DFT results

| crystal | space group | case | method | remark | result | measured |
|---|---|---|---|---|---|---|
| Al2Se3 (dialuminum triselenide) | Cmc21, no. 36 | - | DFT (LDA) | - | theoretical VBM–CBM gap 1.82 eV | Al2Se3 (α): band gap 3.1 eV |
| AgSn | I4/m, no. 87 | (100) surface, 5.3 Å thick film | DFT (r2SCAN) | - | E_surf 0.54 J m⁻² | - |
| Ba2V2Ni2AsP3 | C2, no. 5 | - | PET-OMat-S (machine-learned potential) | - | transverse elastic wave velocity in the polycrystal 2.436 km s⁻¹; θD from the mean sound velocity 298.1 K | - |
| BaH4O3 | Pmc21 | neutral H vacancy (site 3 of 3), 32-atom cell | DFT-PBEsol | - | net magnetic moment of the simulation cell (spin only) 1 μB; maximum site-projected spin moment 0.282 μB | - |
| Cu2ZnSiS3Te | Cm, no. 8 | (010) surface, 3.8 Å thick film | DFT-PBEsol | - | theoretical direct band gap 1.657 eV | - |
| CuI2O6 | P21 | S substituting for O (site 3 of 6), 1 in 24 | hybrid DFT (HSE06) | - | theoretical largest energy gap near the Fermi level 2.893 eV; theoretical energy separation between the highest filled and lowest empty states 2.893 eV; net magnetic moment of the simulation cell (spin only) 4 μB; maximum site-projected spin moment 0.772 μB | - |
| K3NiO2 | P42/mnm, no. 136 | (100) surface, 9.0 Å thick film | DFT (r2SCAN) | - | E_surf 0.58 J m⁻² | - |
| Rb2LiTiCl6 | P-3m1, no. 164 | (10-10) surface, 18.1 Å thick film | hybrid DFT (HSE06) | - | E_surf 0.09 J m⁻² | - |
| RbCaCl3 (rubidium calcium trichloride) | R3c, no. 161 | neutral Rb monovacancy (V_{Rb}), periodic cell with 30 atoms | HISS | - | theoretical largest energy gap near the Fermi level 7.117 eV; theoretical energy separation between the highest filled and lowest empty states 0.000 eV; net magnetic moment of the simulation cell (spin only) 1 μB; maximum site-projected spin moment 0.199 μB | - |
| pyrite-type GeN2 | - | Bi incorporated on the Ge sublattice (Bi_{Ge}), 1 of 8 replaced | DFT (r2SCAN) | - | theoretical largest energy gap near the Fermi level 0.949 eV; theoretical energy separation between the highest filled and lowest empty states 0.000 eV | - |
| BiSb5Se6Te3 | P1, no. 1 | neutral Te monovacancy (V_{Te}) (next to 1 Bi and 5 Sb), pure-element reservoirs, 30-atom supercell | r2SCAN+D4 | doubtful: it includes the strain energy of another functional's geometry | formation energy E_f 1.37 eV | - |
| TaRuFeAl | F-43m, no. 216 | (110) surface, 8.5 Å thick film | hybrid DFT (HSE06) | - | theoretical VBM–CBM gap 0.00 eV | - |
| ordered Ag2Te0.5Se2.5 | I4/m, no. 87 | Bi incorporated on the Se sublattice (Bi_{Se}) (next to 5 Ag and 1 Te), 1 of 15 replaced | DFT-PBEsol | - | substitutional energy 0.40 eV | - |
| quaternary Heusler MnRhCoSn | - | - | DFT-PBEsol | - | density of states within about 0.2 eV of the Fermi energy 0.280 states/eV per atom; Fermi velocity averaged over the Fermi surface 6.268 10⁵ m/s; spin polarization P close to the Fermi level 81.60 %; maximum site-projected spin moment 3.488 μB | - |
| TaFe4Zn | F-43m | neutral Zn vacancy, 24-atom cell, from the pure elements | DFT (r2SCAN) | - | formation energy E_f 3.00 eV | - |
| ThFe4P12 | Im-3, no. 204 | - | hybrid DFT (HSE06) | - | theoretical largest energy gap near the Fermi level 1.165 eV; theoretical energy separation between the highest filled and lowest empty states 1.165 eV | - |
| Co2AlGe2 | - | (0001) film, about 9 Å thick (on the ordered crystal's own axes), with Si for the outermost Ge | DFT-PBEsol | - | work function φ 4.97 eV | - |
| La3AuZn2 | - | (110) film, about 8 Å thick | mBEEF | - | work function φ 3.10 eV | - |
| RuSe2 (ruthenium diselenide) | C2/m, no. 12 | 2D form, 2 layers thick | rVV10 | - | valence band maximum below the vacuum level 5.15 eV | - |
| LiNb3O8 (lithium triniobate) | Cm, no. 8 | Pb incorporated on the Li sublattice (Pb_{Li}), 1 of 4 replaced | DFT (r2SCAN) | - | substitutional energy 3.23 eV | - |
| W2Se3Te | P2/m | - | sX-LDA | - | theoretical direct band gap 1.266 eV | - |
| Ba2InO4 | I4/mmm, no. 139 | - | DFT (r2SCAN) | - | density of states within about 0.2 eV of the Fermi energy 1.042 states/eV per atom | - |
| WNi4 | C2/m, no. 12 | - | DFT (r2SCAN) | - | volume 11.9 Å3/atom | WNi4 (I4/m): volume 11.67 Å³/atom (diffraction) |
| Na5AuBr3Cl | Cm, no. 8 | - | DFT-PBEsol | doubtful | CBM effective mass 0.64 m_0 | - |
| In2Ga2P3As | Amm2, no. 38 | neutral interstitial O atom (O_{i}), pure-element reservoirs, 32-atom supercell | DFT-PBEsol | - | formation energy E_f -1.51 eV | - |
| NaSbSeS | P2/m | - | optB88-vdW | - | volume 24.6 Å3/atom | - |
| Hf2NbS3Te3 | P3m1, no. 156 | Ta incorporated on the Nb sublattice (Ta_{Nb}), 1 of 4 replaced | optB86b-vdW | doubtful: it includes the strain energy of another functional's geometry | substitutional energy 0.14 eV | - |
| AgMnSe2 | P-3m1, no. 164 | - | DFT-PBEsol | - | volume 19.1 Å3/atom | - |
| LaAu | Pnma | - | DFT (r2SCAN) | - | a-axis length 7.629 Å; b-axis length 4.872 Å; unit-cell edge length c 5.939 Å; density 10.11 g/cm³; mean distance to the closest neighbouring atom 3.120 Å; shortest interatomic distance 3.090 Å | a = 7.605 Å (single crystal, 295 K, single-crystal X-ray diffraction, on the paper's own axes) |
| SbTeCl | P3m1 | sheet, 1 layer | HISS+SOC | doubtful | valence band maximum below the vacuum level 7.36 eV | - |
| Mn2IrRhCo2Al2 | P-4m2, no. 115 | neutral Co-on-Al antisite (Co_{Al}), pure-element reservoirs, 32-atom supercell | BEEF-vdW | doubtful: it includes the strain energy of another functional's geometry | formation energy E_f 2.32 eV | - |
| Sr2Hf3S8 | C2/m | P substituting for S (site 2 of 3), 1 in 16 | DFT (r2SCAN) | - | net magnetic moment of the simulation cell (spin only) 1 μB; maximum site-projected spin moment 0.500 μB | - |